Computed values

Q: What does SevenNet-0+D3(BJ) (machine-learned potential) give for trigonal boron monoselenide (P-3m1) (remark: doubtful: it relaxed to a cell whose proportions differ from the given one's by over 8%)?
A: The volume is 16 Å3/atom.

As measured, CrP (Pnma) has a volume of 12.47 Å³/atom (diffraction).
Q: What does HSE06 hybrid DFT give for orthorhombic chromium phosphide (Cmcm)?
A: The volume is 11 Å3/atom.

Q: What does PET-OMat-S (machine-learned potential) give for tetragonal ZnAuTi4 (P4/mmm)?
A: The volume is 17 Å3/atom.

Q: What does HSE06 hybrid DFT give for cubic NiCo3 (Pm-3m) (pressurized to 3 GPa)?
A: The volume is 11 Å3/atom.

Q: What does r2SCAN meta-GGA give for rhombohedral ordered Cd0.75Zn0.25S0.75Te0.25 (R3m)?
A: The volume is 26 Å3/atom.

Q: What does HISS give for hexagonal CuPdLa2Ge2 (P-6m2)?
A: The volume is 23 Å3/atom.

Q: What does DFT-LDA give for vacancy-ordered double perovskite Cs2HfBr6 (Fm-3m)?
A: The volume is 31 Å3/atom.

In the lab, YInO3 (P63cm) shows a volume of 13.86 Å³/atom (diffraction).
Task: estimate the HSE06 hybrid DFT result for orthorhombic yttrium indium oxide (Pnma).
Answer: volume 13 Å3/atom